According to r2SCAN meta-GGA, Cd2Zn2SeTe3 (P-4m2) has a harmonic average of the effective mass of holes over crystal directions of 0.226 m₀ and a median of the optical transition energies of 4.826 eV. According to DFT (PBEsol), In4AlP3Sb2 (Imm2, no. 44) (in the In4AlAs3Sb2 lattice) has a Voigt–Reuss–Hill shear modulus of 26.86 GPa, a Young's modulus (Voigt–Reuss–Hill average) of 66.58 GPa, a Poisson's ratio (Hill) of 0.239, a v_L (polycrystal) of 4.115 km/s, an aggregate shear-wave velocity V_S of 2.409 km/s and a Debye characteristic temperature from elastic data of 257.3 K. According to HSE06 hybrid DFT, 2H beta-CuCNS (uniaxially strained by -3% along [11-20]) has a calculated band-gap energy of 3.40 eV. In experiments on unstrained CuCNS (P63mc), the band gap is 3.6 eV. At the r2SCAN meta-GGA level, W3Pt2 (P63/mmc) (remark: doubtful: it includes the strain energy of another functional's geometry) shows a formation enthalpy of 0.70 eV atom⁻¹. According to DFT-LDA, Hf4C2AsSe (P-6m2, no. 187) (remark: doubtful: it includes the strain energy of another functional's geometry) has a formation enthalpy of -1.18 eV atom⁻¹. At the rVV10 level, ZrTe5 (zirconium telluride) (Cmcm, no. 63) shows a formation enthalpy of -0.43 eV atom⁻¹. According to evGW0@r2SCAN, CdAuF5 (cadmium gold fluoride) (P-1, no. 2) (-2.25% isotropic strain within the (001) plane) has a calculated band-gap energy of 6.53 eV. According to WC, the Mn-Ag-Al compound Mn2AgAl3 (P4/mmm, no. 123) has a D(E) averaged from about 0.2 eV below to about 0.2 eV above E_F of 0.498 states/eV per atom, an electron spin polarization in an energy window around E_F of -28.73 %, a largest on-site spin moment of 2.026 Bohr magnetons, an E_MCA (positive: easy axis, negative: easy plane) of 0.100 meV atom⁻¹, a magnetocrystalline anisotropy energy per unit volume (positive values favor an easy axis) of 1.163 MJ/m³ and an orbital part of the moment on the most strongly magnetic element of 0.042 Bohr magnetons. According to r2SCAN+rVV10, PbTe (lead telluride) (Cmcm, no. 63) has a ρ of 8.185 g/cm^3, an average nearest-neighbor distance ⟨d_NN⟩ of 3.013 Å, a length of lattice vector a of 4.536 Å, a lattice constant b of 12.72 Å, a cell parameter along the c axis of 4.709 Å and a mean distance d_avg of the 5 nearest atoms from the Te site of 3.218 Å. Experimentally, PbTe (altaite, Fm-3m) has a density of 8.16 g/cm³ (293 K). At the MGGAC level, the W-Rh-Co-Cu compound WRhCoCu (F-43m, no. 216) (remark: doubtful) shows a largest on-site spin moment of 1.406 Bohr magnetons. According to GLLB-SC, CH3Cl3Sn (Pnma, no. 62) (pressure: 4 GPa) has a calculated band-gap energy of 5.71 eV. According to DFT (PBEsol), the La-Mn-Sn compound La9Mn2Sn3 (P-3m1, no. 164) has a mean atomic volume of 28.6 A^3/atom. At the TM level, MgHgGe2P4 (I-4, no. 82) shows a harmonic average of the effective mass of holes over crystal directions of 0.287 m₀. At the vdW-DF-cx level, the Au-Cu-Zn-Ga compound Au4CuZnGa2 (P4/mmm, no. 123) (remark: doubtful: it includes the strain energy of another functional's geometry) shows a formation enthalpy of -0.15 eV atom⁻¹. According to MACE-MPA-0 (machine-learned potential), Ba2Cu2ZnO2S2 (I4/mmm) has a formation enthalpy of -1.42 eV atom⁻¹. According to BLYP, double perovskite La2FeCoO6 (R-3, no. 148) (uniaxially strained by -2.25% along [0001]) has a calculated band-gap energy of 0.27 eV.